YNiGaS4 (space group Pnma) by r2SCAN+rVV10 => magnetic moment 0.0 μ_B/atom
cobalt distannide (space group I4/mcm) by r2SCAN => formation enthalpy 0.1 eV/atom
ZnPtO₂ (space group Pbcm) by r2SCAN => ρ_calc 10.16 g/cm³, E_compound − E_competing phases 42 meV per atom, cohesive energy Ec 4.25 eV/atom
MnZrNbN₂ (space group P4/nmm) by r2SCAN => shear modulus 116 GPa, Young's modulus E 295 GPa
ScFe (space group R3̄m) by r2SCAN => formation enthalpy -0.1 eV/atom
CeCoB₄ (space group Cmmm) by r2SCAN => V/N 10 Å³/atom
Mo₂CrSi₂ (space group P4/mbm) by PBEsol => formation enthalpy -0.3 eV/atom
La₂SbTe₂(100) surface (space group Ibam) by r2SCAN+rVV10 => surface formation energy 0.6 J/m2
Mg₂GeS₄ (space group Pnma) by G₀W₀@r2SCAN => calculated smallest vertical QP gap minus fundamental QP gap (G₀W₀ without e–h interaction) 0.13 eV
La₃O₄ (space group P3̄m1) by r2SCAN => formation enthalpy -3.5 eV/atom
FeSe (space group P42/mnm) by HSE06 => calculated minimum vertical gap between the valence and conduction bands 1.47 eV
Fe₅Co₂(101̄7) surface (space group R3̄m) by r2SCAN => surface formation energy 2.7 J/m2
Co₂Be(101) surface (space group I4/mcm) by PBEsol => E_vac − EF 4.7 eV
ReTc₃ (space group Pm3̄n) by PBEsol => formation enthalpy 0.1 eV/atom
Nb₄V₃Mn₁₁(101̄2) surface (space group P3̄m1) by r2SCAN => surface formation energy 2.3 J/m2
NdZr₃Ta₂ (space group P2₁/c) by r2SCAN => formation enthalpy 0.1 eV/atom
Sr2CoRh (space group P2/m) by r2SCAN => calculated energy band gap 0.0 eV
Ba3P2F4 (space group C222) by r2SCAN => formation enthalpy -3.1 eV/atom
CdFe₂Te₄ (space group I4̄) by r2SCAN+rVV10 => formation enthalpy -0.1 eV/atom
Bi₂ZnZrO₆ (space group Cmc2₁) by r2SCAN+rVV10 => formation enthalpy -2.1 eV/atom
ZnTe (space group F-43m) by PBEsol-1/2 => direct–fundamental bandgap difference ΔEg (PBEsol-1/2) 0.00 eV
ZrNbFe4 (space group F-43m) by r2SCAN => shear modulus 88 GPa, Young's modulus E 220 GPa
BiMnO₂F (space group Cm) by r2SCAN+rVV10 => largest site-resolved magnetic moment 3.96 μ_B, Js 0.00 T, E(lowest non-FM order) − E(FM) -56.1 meV per magnetic atom
TlInSiF₆ (space group Fm3̄m) by r2SCAN+rVV10 => ρ_calc 5.28 g/cm³, E_compound − E_competing phases 16 meV per atom, cohesive energy Ec 4.47 eV/atom
magnesium metasilicate (space group Pnma) by r2SCAN => high-frequency dielectric constant ε∞ (r2SCAN) 3.10; vs experiment: MgSiO3 (Pbca): electronic permittivity = 2.69 (along b, 60 K, polarised infrared reflectance)
V₄(BO₄)(PO₄) (space group F4̄3m), double counting: following, bands: pbesol, kelvin: 600 by PBEsol+DMFT at 600 K, paramagnetic => paramagnetic bandgap Eg calculated with DMFT 1.6 eV, largest long-time local moment (z component, paramagnetic DMFT) 2.79 μ_B, max. local √⟨m_z²⟩ (DMFT) 2.90 μ_B
CaTa₂Ni₄ (space group I4/mmm) by r2SCAN => ρ_calc 9.90 g/cm³, E_compound − E_competing phases 76 meV per atom, cohesive energy Ec 5.43 eV/atom, DOS at EF 0.44 per eV per atom
YMnO₂(BO₃) (space group P3c1) by r2SCAN+U (remark: the magnetic order is undecided) => largest site-resolved magnetic moment 2.73 μ_B, Js 0.40 T, E(lowest non-FM order) − E(FM) 0.0 meV per magnetic atom
Mn₈Cu₃Ga₅ (space group P4/mmm) by r2SCAN => K0 102 GPa
Bi₃FeO₆ (space group Cmc2₁) by r2SCAN+U => V/N 15 Å³/atom
W₆TcSi₂ (space group I4/mmm) by r2SCAN => K0 294 GPa
V₃Mn₃C (space group Fd3̄m) by r2SCAN => ρ_calc 6.58 g/cm³, cohesive energy Ec 4.67 eV/atom, DOS at EF 0.512 per eV per atom